Calculated properties

Na<sub>4</sub>FeO<sub>3</sub> (Cc, No. 9), +1% uniaxial strain along [001] by r²SCAN => lattice constant a 10.84 Å, lattice constant b 5.740 Å, lattice constant c 8.273 Å, density 2.770 g/cm³, mean distance to the nearest neighbour 2.076 Å, shortest distance from Fe to its first shell of neighbours 1.859 Å [experimental value: Na4FeO3 (Cc): a = 10.967, b = 5.82, c = 8.224 Å (diffraction, on the paper's own axes); unstrained Na4FeO3 (Cc): density = 2.75 g/cm³ (single crystal)]
NbP (P63/mmc), started as NiAs type by LDA => density of states within about 0.2 eV of the Fermi level 0.422 states/eV per atom, energy relative to the I41md structure 55.60 meV/atom
V<sub>3</sub>Mn<sub>3</sub>Sn<sub>2</sub> (P-6m2, No. 187), +1.6% biaxial strain in the (0001) plane by PBEsol => volume 14 Å³/atom
Ba<sub>2</sub>CuTe<sub>3</sub> (P-6, No. 174) by PBEsol => theoretical band gap 0.0 eV